Calculated properties

Rb2UBr6 (space group Fm-3m), +4.5% biaxial strain in the (001) plane, other dimensions held; HSE06 (remark: doubtful); calculated band-gap energy 0.00 eV
CoPtAgCu (space group Pmm2); HSE06; DOS within ~0.2 eV of EF 0.321 states/eV per atom; spin polarization near EF -26.79 %; Voigt–Reuss–Hill shear modulus 36.24 GPa; Hill Young's modulus EH 100.1 GPa; largest atomic spin magnetic moment 2.442 μ_B; polycrystalline Poisson's ratio ν (Hill average) 0.381
BaRhO6I (space group P312), at 15 GPa; LDA; directionally averaged hole effective mass (harmonic mean) 3.613 m_e
ErSb2O4Cl (space group P4/mmm); revPBE0; magnetic moment per atom 0.38 μ_B/atom
L10 iron palladium, 120° spiral magnetic order; LDA; DOS within ~0.4 eV of EF 1.545 states/eV per atom; largest atomic spin magnetic moment 2.530 μ_B; ΔE vs. the FM-start solution 183.8 meV per Fe atom; vs experimental value: FePd (P4/mmm): ordered moment = 3.01 μB (for Fe, extrapolated from room temperature to 0 K, by neutron diffraction)
SrO4 (space group C2/c); OFR2; DOS within ~0.2 eV of EF 1.053 states/eV per atom
InAlPAs (space group P3m1), +3% uniaxial deformation along [1-100], cell otherwise fixed; r2SCAN+D3(BJ); calculated direct gap Eg,dir 1.212 eV
AgSbF6 (space group Fm-3m); r2SCAN; volume 19.9 Å³/atom; vs experimental value: AgSbF6 (Ia-3): volume = 14.70 Å³/atom (diffraction)
Mg2AsP7 (space group P1); PBEsol; calculated band-gap energy 0.25 eV
F (fluorine) (space group R-3m), at 6 GPa; r2SCAN+D3(BJ) (remark: doubtful: two programs disagree under rVV10); directionally averaged hole effective mass (harmonic mean) 2.730 m_e
Hf2SnS5Se (space group P3m1), (0001)-plane biaxial strain: +3%; TASK; directionally averaged hole effective mass (harmonic mean) 0.409 m_e
Cd5Zn2Te7 (space group R3m); HSE06; volume 33.5 Å³/atom